First-principles data

According to HSE, ordered In<sub>0.5</sub>Ga<sub>0.25</sub>Al<sub>0.25</sub>Te [C2] (remark: without LO-TO splitting) has a highest-frequency Γ mode without LO–TO splitting of 319 cm⁻¹.
According to PET-MAD-S 1.6 (machine-learned potential), InV<sub>4</sub>MgN<sub>2</sub> [P-6m2] (remark: without LO-TO splitting) has a highest-frequency Γ mode without LO–TO splitting of 578 cm⁻¹.
According to r²SCAN, K<sub>3</sub>H<sub>2</sub>Cl [P-3m1] (remark: without LO-TO splitting) has a highest-frequency Γ mode without LO–TO splitting of 737 cm⁻¹.
According to PET-OMAD-S (machine-learned potential), Au<sub>2</sub>NbTaLa [I-4m2] (remark: without LO-TO splitting) has a highest-frequency Γ mode without LO–TO splitting of 183 cm⁻¹.
According to r²SCAN, SnAg<sub>2</sub>Mg [P4/mmm] (remark: without LO-TO splitting) has a highest-frequency Γ mode without LO–TO splitting of 224 cm⁻¹.
At the vdW-DF-cx level, SrMgHgN2 [I4mm] (remark: without LO-TO splitting) shows a highest-frequency Γ mode without LO–TO splitting of 630 cm⁻¹.
At the r²SCAN level, PbCd3Te4 [Cm] (remark: without LO-TO splitting) shows a highest-frequency Γ mode without LO–TO splitting of 154 cm⁻¹.
According to rigid-ion Morse (force field), rhombohedral tricalcium silicate [R3m] (remark: without LO-TO splitting) has a highest-frequency Γ mode without LO–TO splitting of 972 cm⁻¹.
According to GGA-PBEsol, GaCdRhIr [F-43m] (remark: without LO-TO splitting) has a highest-frequency Γ mode without LO–TO splitting of 213 cm⁻¹.
At the PET-OMAD-S (machine-learned potential) level, PbZn3Se3Te [Pmm2] (remark: without LO-TO splitting) shows a highest-frequency Γ mode without LO–TO splitting of 209 cm⁻¹.
At the HSE06+D3(BJ) level, Ca<sub>2</sub>GeI<sub>6</sub> [R-3m] (on the lattice of Sr2GeI6) (remark: without LO-TO splitting) shows a highest-frequency Γ mode without LO–TO splitting of 226 cm⁻¹.
According to r²SCAN, CoSc<sub>4</sub> [I4/m] (+0.5% biaxial strain in the (100) plane) (remark: without LO-TO splitting) has a highest-frequency Γ mode without LO–TO splitting of 234 cm⁻¹.
According to HSE, Z phase (CrNbN) (+1% uniaxial strain along [001]) (remark: without LO-TO splitting) has a highest-frequency Γ mode without LO–TO splitting of 597 cm⁻¹.
According to PET-OMat-S (machine-learned potential), Ti<sub>4</sub>GePN<sub>2</sub> [P-6m2] (remark: without LO-TO splitting) has a highest-frequency Γ mode without LO–TO splitting of 537 cm⁻¹.
According to optPBE-vdW, Cu<sub>3</sub>AuPd<sub>2</sub> [P4/mmm] (remark: without LO-TO splitting) has a highest-frequency Γ mode without LO–TO splitting of 198 cm⁻¹.
According to HSE, SnNi [P6<sub>3</sub>/mmc] (on the lattice of PtSn) (remark: without LO-TO splitting) has a highest-frequency Γ mode without LO–TO splitting of 157 cm⁻¹.
According to GGA-PBEsol, Ga<sub>2</sub>AlAsBi<sub>2</sub> [P3m1] (remark: without LO-TO splitting) has a highest-frequency Γ mode without LO–TO splitting of 335 cm⁻¹.
According to optB88-vdW, HOF [P2<sub>1</sub>2<sub>1</sub>2<sub>1</sub>] (remark: without LO-TO splitting) has a highest-frequency Γ mode without LO–TO splitting of 2988 cm⁻¹.
At the r²SCAN level, AuNb<sub>4</sub> [C2/m] (remark: without LO-TO splitting) shows a highest-frequency Γ mode without LO–TO splitting of 214 cm⁻¹.
According to r²SCAN, Pt3Ni2Ag [P4/mmm] (remark: doubtful; without LO-TO splitting) has a highest-frequency Γ mode without LO–TO splitting of 242 cm⁻¹.
At the PET-OMat-S (machine-learned potential) level, Cd3SSeTe [Imm2, #44] (remark: without LO-TO splitting) shows a highest-frequency Γ mode without LO–TO splitting of 232 cm⁻¹.
According to r²SCAN, ceria (CeO2) [Fm-3m] (+0.75% uniaxial strain along [001]) (remark: without LO-TO splitting) has a highest-frequency Γ mode without LO–TO splitting of 437 cm⁻¹. In experiments on unstrained CeO2 (fluorite, Fm-3m), the highest zone-centre phonon is 465 cm⁻¹.
According to PET-OMat-S (machine-learned potential), TiMnMo [Imma] (remark: without LO-TO splitting) has a highest-frequency Γ mode without LO–TO splitting of 363 cm⁻¹.
At the vdW-DF-C09 level, Bi<sub>2</sub>In<sub>2</sub>AuAg [F222] (remark: without LO-TO splitting) shows a highest-frequency Γ mode without LO–TO splitting of 160 cm⁻¹.
At the r²SCAN level, CdBeGe<sub>2</sub>As<sub>4</sub> [I-4] (-1% uniaxial strain along [001]) (remark: without LO-TO splitting) shows a highest-frequency Γ mode without LO–TO splitting of 470 cm⁻¹.
According to GGA-PBEsol, Ni<sub>2</sub>BaP<sub>2</sub> [I4/mmm] (at 4.5 GPa) (remark: without LO-TO splitting) has a highest-frequency Γ mode without LO–TO splitting of 359 cm⁻¹.
At the GGA-PBEsol level, In<sub>2</sub>PBi [I-42d] (remark: without LO-TO splitting) shows a highest-frequency Γ mode without LO–TO splitting of 300 cm⁻¹.
According to r²SCAN, rhombohedral antimony (-1% biaxial strain in the (11-20) plane) (remark: without LO-TO splitting) has a highest-frequency Γ mode without LO–TO splitting of 157 cm⁻¹. When unstrained Sb (A7 (Sb-I), R-3m) is measured, the highest zone-centre phonon is 149.8 cm⁻¹ (300 K, Raman spectroscopy).
According to PET-OMAD-S (machine-learned potential), Al<sub>2</sub>Ga<sub>3</sub>NSb<sub>4</sub> [R3m] (remark: without LO-TO splitting) has a highest-frequency Γ mode without LO–TO splitting of 576 cm⁻¹.
According to GGA-PBEsol, CuCoY<sub>2</sub>C [P4/mmm] (remark: without LO-TO splitting) has a highest-frequency Γ mode without LO–TO splitting of 837 cm⁻¹.
According to rVV10, Zr<sub>2</sub>NbS<sub>3</sub>Te<sub>3</sub> [Cm] (remark: without LO-TO splitting) has a highest-frequency Γ mode without LO–TO splitting of 307 cm⁻¹.
At the LDA level, hexagonal diamond silicon (remark: without LO-TO splitting) shows a highest-frequency Γ mode without LO–TO splitting of 508 cm⁻¹. Experimentally, it has a highest zone-centre phonon of 516 cm⁻¹ (4-layer polytype, powder, Raman at room temperature).